1. sodium fluoride [P6₃/mmc]: DFT-HSE06 computed band gap E_g 8.53 eV; vs observed: NaF (Fm-3m): band gap = 11.5 eV (approximate value)
2. MgPdSi (magnesium palladium silicide) [P4/nmm]: DFT-r2SCAN computed band gap E_g 0.00 eV
3. Ba₂NiSb₂ (barium nickel antimonide) [Ibam], species: BaNiSb2: r²SCAN+rVV10 energy given off on taking up solid BaNiSb2 0.07 eV per formula unit, first-step BaNiSb₂ uptake by mass 25.4 %
4. MgP₂ (magnesium phosphide) [Pna2₁]: the RPA on formation and cohesion (on PBEsol's orbitals) random-phase-approximation (RPA) formation energy -0.46 eV/atom, E_coh (RPA) 3.16 eV/atom
5. strontium metavanadate [Cmc2₁]: DFT-r2SCAN bulk modulus B 56 GPa
6. Fe1 Li1 O6 Si2 [Cc]: r²SCAN+U atomic volume 25.9 Å3/atom; vs observed: Fe1 Li1 O6 Si2 (C2/c): volume = 10.40 Å³/atom (diffraction)
7. Rb7I5 [R3m]: DFT-HSE06 computed smallest valence-to-conduction band separation at the same k-point 0.47 eV
8. SrIr₄B₄ (strontium iridium boride) [I4/m]: DFT-r2SCAN net magnetic moment μ 0.00 μB/atom